DFT results

Ba2Hg2O3I2 in P-1 by LDA → calculated min. direct gap 2.08 eV
monoclinic Co4Fe5Ge3O16 in Cm, No. 8 by r2SCAN+U → calculated min. direct gap 1.04 eV
cubic Hg3Te2Br2 in I213, No. 199 by r2SCAN+rVV10 → calculated min. direct gap 2.04 eV [experiment: band gap 2.7 eV (cubic)]
NaV2O5 in Pmmn by r²SCAN → calculated min. direct gap 0.89 eV [experiment: optical gap 0.9 eV (single crystal, 300 K, ellipsometry)]
orthorhombic Ca3Mn2O7 in Cmc21, No. 36 by r2SCAN+U → calculated min. direct gap 1.59 eV [experiment: band gap 1.29 eV (polycrystal, 295 K, diffuse reflectance)]
orthorhombic Ba2BiH in Pnma, No. 62 by HSE → calculated min. direct gap 1.50 eV
stannite Cu2MnSnSe4 in I-42m by HSE → calculated min. direct gap 0.98 eV, theoretical density 5.27 g cm⁻³ [experiment: density 5.42 g/cm³ (tetragonal, experimental density); Cu2MnSnSe4 (kesterite, I-4): band gap 0.88 eV (direct)]
orthorhombic CaYCuS3 in Cmcm, No. 63 by HSE → calculated min. direct gap 2.49 eV, theoretical density 3.85 g cm⁻³, signed distance to the hull of all other phases (positive above) -2 meV per atom
tetragonal CuMn2GaTe4 in I-42m, No. 121 by HSE → calculated min. direct gap 2.01 eV
LuOCl in P4/nmm by r2SCAN+rVV10 → calculated min. direct gap 5.49 eV
orthorhombic TlAuS in Cmcm, No. 63 by HSE → calculated min. direct gap 1.09 eV, calculated electronic band gap Eg with SOC included 0.81 eV
tetragonal MgBe2Cl6 in P-4n2, No. 118 by GGA-PBE → calculated min. direct gap 5.70 eV
tetragonal Fe2UO6 in P42/mnm, No. 136 by r²SCAN → calculated min. direct gap 1.67 eV
Ni3TeO6 in P1 by r2SCAN+U → calculated min. direct gap 2.32 eV [experiment: Ni3TeO6 (R3): optical gap 2.6 eV (roughly, the onset of strong interband transitions, at 4.2 and 300 K, from optical transmittance, on a single crystal)]
KAl(SO4)2 in P-3m1 by HSE → calculated min. direct gap 7.68 eV, theoretical density 2.54 g cm⁻³, signed distance to the hull of all other phases (positive above) 28 meV per atom [experiment: KAl(SO4)2 (anhydrous alum, trigonal P321): density 2.796 g/cm³]
CsHg2AlF6 in Pmmm by HSE → calculated min. direct gap 3.34 eV
triclinic Rb3Y4Sb3S12 in P-1, No. 2 by HSE → calculated min. direct gap 2.49 eV
orthorhombic SbBr4Cl in Cmcm, No. 63 by HSE → calculated min. direct gap 1.60 eV
orthorhombic Rb2Pt3S4 in Fmmm, No. 69 by HSE → calculated min. direct gap 2.58 eV
tetragonal Sr2EuSnS4 in P4/mmm, No. 123 by HSE → calculated min. direct gap 0.93 eV
tetragonal SrLa2Al2O7 in I4/mmm, No. 139 by r2SCANh → calculated min. direct gap 4.21 eV, theoretical density 5.70 g cm⁻³, signed distance to the hull of all other phases (positive above) 150 meV per atom
monoclinic bismuth manganite in P21/c, No. 14 by r2SCAN+U → calculated min. direct gap 0.48 eV [experiment: BiMnO3 (monoclinic distorted perovskite, C2/c): band gap 0.9 eV (powder, soft X-ray emission and absorption)]
tetragonal ordered BaTe0.8Se0.2 in I4/m, No. 87 by r2SCAN+rVV10 → calculated min. direct gap 2.17 eV
LaMgSnBr in P-3m1 by HSE → calculated min. direct gap 1.38 eV